First-principles data

CdHg2Te3 (F222) by HSE06 => calculated band-gap energy 0.00 eV
C3H5N9 (P-1), +3% biaxial (001) strain at constant perpendicular cell length by rVV10 => average electron effective mass 2.74 m0
Os2Fe4GaSn (Amm2), +1.2% biaxial strain parallel to (010) by PBEsol => density of electronic states g(E) within roughly 0.2 eV on either side of the Fermi level 0.945 states/eV per atom, spin polarization near the Fermi level -9.18 %, maximum site-projected spin moment 2.261 Bohr magnetons, elastic strain energy 3.801 meV/atom, mean biaxial stress (tension positive) 3.932 GPa
Sr2AgCuS2F2 (P-4m2) by optB88-vdW => average electron effective mass 0.34 m0
B1 aluminum nitride, -3% axial strain in the [110] direction by rSCAN => average volume per atom 8.1 A^3/atom; vs experimental value: unstrained AlN (P63mc): volume 10.43 Å³/atom (diffraction)
Ge3Bi2Te6 (R-3m) by r²SCAN (remark: doubtful: it includes the strain energy of another functional's geometry) => E_form -0.12 eV atom⁻¹; vs experimental value: formation enthalpy -234 kJ/mol, or -0.22 eV/atom
Nb7W6O30 (P3) by r²SCAN => average volume per atom 13.1 A^3/atom
AgRu (P4/mmm), at the lattice parameters of AgCu by PBEsol => R at 589 nm 76.25 %, refractive index at 589 nm 2.128, absorption index k at 589 nm 5.104, refractive index at 193 nm 0.986, absorption index k at 193 nm 1.841